Simulation summary

Ag₂GaAl₂ in P3̄m1 by LDA -> volume 17.3 Å³ per atom
BiSbSe2Te in P21/m, at 3 GPa by HSE06+D3(BJ) -> volume 26.5 Å³ per atom
chalcopyrite AgGaS2 in I-42d, +1.2% uniaxial strain along [110] by r²SCAN -> volume 21.6 Å³ per atom [lab value: unstrained AgGaS2 (I-42d): volume = 21.30 Å³/atom (diffraction)]
ordered Mg₀.₅Zn₀.₅O in P4/nmm, at p = 8 GPa by rMS-RPBEl -> volume 9.4 Å³ per atom
Zr₈Fe₃Ni in P422 by r²SCAN -> volume 18.6 Å³ per atom
ScCd₃AlO₆ in R3m, at p = 12 GPa by HSE06 -> volume 12.4 Å³ per atom
Nb₅Mo in Cmmm, ε_[010] = -3.6%, uniaxial by MACE-MPA-0 (machine-learned potential) -> volume 17.7 Å³ per atom
BeCa₃O₄ in I4̄2m by PBEsol -> volume 12.8 Å³ per atom
CaAu₄Ag₂ in I4/mmm by r²SCAN -> volume 19.6 Å³ per atom
ordered Mg₀.₇₅Hg₀.₂₅S in Cmmm by LDA -> volume 18.1 Å³ per atom
Sn2Si2Ge in R3m, -0.8% uniaxial strain along [0001] by PET-OMat-S (machine-learned potential) -> volume 26.9 Å³ per atom
BaNi in P6₃/mmc by r²SCAN -> volume 27.1 Å³ per atom
NbWVC₃ in Cm by r²SCAN -> volume 10.5 Å³ per atom
HgS in R3m by r²SCAN -> volume 26.1 Å³ per atom [lab value: HgS (F-43m): volume = 25.05 Å³/atom (diffraction)]
Mo₂RhCu in Pmmm by GAM -> volume 14.4 Å³ per atom
rock salt cadmium(II) sulfide in Fm3̄m, ε_biax = +0.5% in the (110) plane by LDA -> volume 19.6 Å³ per atom [lab value: unstrained CdS (F-43m): volume = 24.81 Å³/atom (diffraction)]